Computed values

Crystal; Space group; Case; Functional; Remark; Result; experiment
TaNb2C3; C2/m; C2/m configuration, 50% heteroatomic pairs; SevenNet-0 (machine-learned potential); -; V/N 11.4 Å³ per atom; -
Sn4C3Ge; Amm2; -; PBE; -; near-Fermi-level density of states (DOS, window half-width ≈ 0.2 eV) 0.112 states/eV per atom; -
Pb6S5Se; P-3m1; +2.4% biaxial strain in the (0001) plane, other dimensions held; PBE; -; "mean nearest-neighbor separation 3.061 Å; distance from sulfur to the closest atom in its first coordination shell 3.053 Å; longest S–neighbour distance in the first coordination sphere 3.057 Å"; -
W3MoIr2Cu2; Pm; -; SevenNet-l3i5 (machine-learned potential); -; "Hill shear modulus 64.82 GPa; Hill Young's modulus E_H 180.0 GPa; polycrystalline Poisson's ratio ν (Hill average) 0.388; longitudinal sound velocity v_l (polycrystalline) 4.659 km/s; aggregate shear-wave velocity V_S 1.990 km/s; θ_D from elastic constants 273.4 K"; -
rock-salt KCl; Fm-3m; -; GW (G0W0@PBE); -; theoretical E_g (direct) 8.047 eV; band gap 8.4 eV (direct)
In8Te3Se3S2; Pm; -; rSCAN; doubtful: it includes the strain energy of another functional's geometry; formation energy from the elements -0.58 eV/atom; -
MnCdZn2O4; P3m1; using the MgCdZn2O4 cell parameters; PBE; -; "near-Fermi-level density of states (DOS, window half-width ≈ 0.2 eV) 0.102 states/eV per atom; spin polarization near the Fermi level 66.43 %; largest local magnetic moment (spin contribution) 4.277 μ_B"; -
ScGaO3; P6_3/mmc; (11-20) plane strained biaxially by +2.4%; r2SCAN; -; lattice strain perpendicular to the (11-20) planes -2.060 %; -
Li2ScTaS4; P2/m; -3% uniaxial deformation along [010]; PET-MAD-S 1.6 (machine-learned potential); -; V/N 16.5 Å³ per atom; -
TiSiC2; P3m1; -; PBE; -; "a-axis length 3.205 Å; unit cell dimension c 15.96 Å; ρ_calc 3.508 g/cm3; mean nearest-neighbor separation 1.946 Å"; -
GaAl2N3; Cm; biaxially strained by +1.5% in the (010) plane, cell otherwise fixed; HSE06@PBE; -; theoretical band gap 4.46 eV; GaAl2N3 (alloy, P63mc): band gap 4.87 eV (film, optical transmittance and reflectance)
NbVN2; P3m1; +2% uniaxial deformation along [1-100]; PBE; doubtful: the average over energy may be far from the value at the Fermi level itself, and can even change the other way; near-Fermi-level density of states (DOS, window half-width ≈ 0.2 eV) 0.575 states/eV per atom; -